DFT results

Compound	Symmetry	Case	Theory	Remark	Formation energy per atom [eV/atom]	expt.
Ba2BiI	R-3m, #166	-	r²SCAN+D4+SOC	doubtful: it includes the strain energy of another functional's geometry	-1.66	-
Y2Se3	C2/c	-	r²SCAN	-	-2.19	-
RbInPo	Cmcm, #63	-	LDA	-	-0.59	-
ScCu2AlGa2	Cccm, #66	-	HSE06	-	-0.35	-
Ba2Ru3O10	C2/m, #12	-	SevenNet-0 (machine-learned potential)	-	-1.51	-
Hf4Ir3RhAs4	P-43m, #215	-	r²SCAN	-	-1.05	-
YFe4As2	P4_2/mnm, #136	-	HSE06	doubtful: it includes the strain energy of another functional's geometry	-0.32	-
Cs2SiH2F4	C2/m, #12	-	SevenNet-l3i5 (machine-learned potential)	-	-2.21	-
SnSiGe2C4	I2_12_12_1, #24	-	PET-OMat-S (machine-learned potential)	-	0.35	-
InGeTe3	R-3	sheet, 1 layer	rVV10	-	-0.06	-
CaCu4SbAs	Cmmm, #65	-	r²SCAN	-	-0.33	-
WNi3Zn2	P4/mmm, #123	-	MS-PBEl	doubtful: it includes the strain energy of another functional's geometry	-0.15	-
NaGaO2	I-42d	-	SevenNet-0 (machine-learned potential)	-	-1.90	-
ZrCd	P4/nmm	-	r²SCAN+rVV10	-	-0.15	-
Hf3Mn3GaSb2	P-62m	-	PET-OMat-S (machine-learned potential)	-	-0.01	-
Mg3Zr2TaZn3Sn3	P-1	-	PET-MAD-S 1.6 (machine-learned potential)	-	-0.19	-
ZrTi3B2	Cm, #8	-	SevenNet-l3i5 (machine-learned potential)	-	-0.48	-
Pd2In3	P-3m1, #164	-	r²SCAN	-	-0.55	formation enthalpy = -276.2 kJ/mol (powder, 320 K, liquid-tin solution calorimetry)
CuAuAl2Se4	I-4, #82	-	SCAN	-	-0.63	-
SrCa5Se6	P-62m	-	MACE-MPA-0 (machine-learned potential)	-	-1.91	-
PbBrI	Pnma	-	r²SCAN+rVV10	doubtful: it includes the strain energy of another functional's geometry	-1.14	-
Rh12CoNi3	P4/mmm, #123	-	HSE06	-	-0.06	-
Be2Sn2PAs3	C2, #5	-	r²SCAN	-	-0.26	-
HfTaAg	P4/nmm, #129	-	LDA	doubtful: it includes the strain energy of another functional's geometry	-0.07	-